DFT results

Calculations on CsMg2I5 (cesium magnesium iodide) (space group C2) with PBEsol yield an electron effective mass of 0.30 electron masses.
With LDA, we obtain for LaIrPtSi2 (lanthanum iridium platinum silicide) (space group P4/nmm) a density of states within about 0.2 eV of the Fermi level of 0.365 states/eV per atom.
Calculations on BeCu2GeS4 (space group Ama2) with r2SCAN yield a volume of 17.3 Å³ per atom.
Calculations on Ru2PtNiAl4 (space group P4mm) with mTASK yield a density of states within about 0.2 eV of the Fermi level of 0.336 states/eV per atom.
With r²SCAN+rVV10, we obtain for Zr2SSe3 (space group Cm) a density of states within about 0.2 eV of the Fermi level of 0.384 states/eV per atom.
With PBEsol, we obtain for TiNi2Pd2Cu3 (space group P4mm) a volume of 12.3 Å³ per atom.
With PBEsol, we obtain for Pb2MgZnSe4 (space group Pm) an electron effective mass of 0.51 electron masses.
As measured, LuRu (Pm-3m) has a volume of 18.45 Å³/atom (diffraction). With PBEsol, we obtain for intermetallic LuRu (space group Pm-3m) a volume of 17.8 Å³ per atom.
Calculations on RhMnNi2Se8 (rhodium manganese nickel selenide) (space group C2/m) (at 1 GPa) with r²SCAN+rVV10 (remark: not the ground state) yield a volume of 18.8 Å³ per atom.
Calculations on La2CuAu3Sn4 (space group P-4m2) with r2SCAN yield a volume of 23.9 Å³ per atom.
Experimentally, unstrained Fe (γ (fcc)) has an ordered moment of 0.7 μB (for Fe, precipitates in fcc copper, 1.5-4.6 K, neutron diffraction). With PBEsol+SOC, we obtain for Fe (space group Fm-3m) (+3.6% shear strain between [001] and [110]) a density of states within about 0.2 eV of the Fermi level of 1.636 states/eV per atom, a largest spin moment on one atom of 0.406 μB and a largest orbital moment on one atom, in size of 0.010 μB.
With rev-vdW-DF2, we obtain for TiSnPtS6 (titanium tin platinum sulfide) (space group R3) (-1% biaxial strain in the (0001) plane) an electron effective mass of 1.16 electron masses.
With HSE06, we obtain for FePt3Ni2 (space group P-1) (P-1 order) a magnetic moment of 1.09 μB per atom.
Calculations on Al4W5 (space group P-3m1) with PET-OMAD-S (machine-learned potential) yield a volume of 15.2 Å³ per atom.
With PBEsol, we obtain for α-NaCoO2 (+1% uniaxial strain along [1-100]) a mean transverse strain of -0.248 %.
Calculations on intermetallic YRu (space group P63/mmc) with r²SCAN-L yield a volume of 23.1 Å³ per atom.
Calculations on Sn3GeO8 (space group Immm) (-1.6% biaxial strain in the (001) plane) with MACE-MPA-0 (machine-learned potential) yield an energy relative to the unstrained cell of 9.949 meV/atom and a mean in-plane stress, positive in tension of -8.737 GPa.
With MACE-MPA-0 (machine-learned potential), we obtain for Al4PNSb2 (space group I-42m) an elastic constant C44 of 33.63 GPa, a Poisson's ratio (Hill average) of 0.368, a longitudinal speed of sound in a polycrystal of 5.477 km/s, a transverse speed of sound in a polycrystal of 2.499 km/s and an elastic Debye temperature of 302.9 K.
As measured, Mo5Si3 (I4/mcm) at ambient pressure has a volume of 14.17 Å³/atom (diffraction). With MACE-MPA-0 (machine-learned potential), we obtain for tetragonal Mo5Si3 (space group I4/mcm) (at 6 GPa) a volume of 14.0 Å³ per atom.
With rMS-RPBEl, we obtain for ZrTaMo4 (space group Cmmm) a calculated band gap of 0.00 eV.
With LDA, we obtain for MgVN2 (magnesium vanadium nitride) (space group R-3m) (no spin) a density of states within about 0.4 eV of the Fermi level of 0.491 states/eV per atom.
Calculations on Mg2Hg3ZnS6 (magnesium mercury zinc sulfide) (space group P3m1) with MACE-MPA-0+D3(BJ) (machine-learned potential) yield a volume of 23.7 Å³ per atom.
With r2SCAN, we obtain for InTlF6 (indium thallium fluoride) (space group R-3) (on the lattice of InRhF6) (remark: doubtful) a hole mass (harmonic mean over directions) of 1.868 m_e.
Calculations on chalcopyrite CdGeP2 (space group I-42d) with MACE-MPA-0 (machine-learned potential) yield a shear modulus (Hill average) of 23.24 GPa, a Young's modulus (Hill average) of 62.44 GPa, an elastic constant C11 of 99.51 GPa, an elastic constant C12 of 62.89 GPa, an elastic constant C13 of 55.09 GPa and an elastic constant C33 of 70.00 GPa.
With PBEsol, we obtain for Cd3SnS3Se (space group P4/mmm) a volume of 21.2 Å³ per atom.
With r2SCAN, we obtain for Sn4Si9C (space group Cm) (+1.6% uniaxial strain along [001]) a volume of 21.9 Å³ per atom.
Calculations on SrPdCu4 (space group P-6m2) (-0.75% biaxial strain in the (0001) plane) with HSE06 yield a calculated band gap of 0.00 eV.
With TM, we obtain for FePd2Ni (space group I4/mmm) a magnetic moment of 1.10 μB per atom.
Calculations on Ni3In2Bi (space group P6/mmm) (P6/mmm order with 33% unlike pairs) with MACE-MPA-0 (machine-learned potential) yield a volume of 18.5 Å³ per atom.
Calculations on RbPbRhF6 (rubidium lead rhodium fluoride) (space group F-43m) (at 6 GPa) with LDA (remark: doubtful) yield a hole mass (harmonic mean over directions) of 4.088 m_e.
Calculations on C2H12F6N6Ti (space group C2/m) (+2.4% biaxial strain in the (001) plane, other dimensions held) with HSE06+D3 yield a mean distance to the nearest neighbour of 1.259 Å, a shortest distance from Ti to its first shell of neighbours of 1.875 Å and a longest distance from Ti to its first shell of neighbours of 1.876 Å.
Calculations on AlGeTe3 (space group P-31m) with PBEsol+D3 (remark: doubtful) yield a hole mass (harmonic mean over directions) of 0.546 m_e.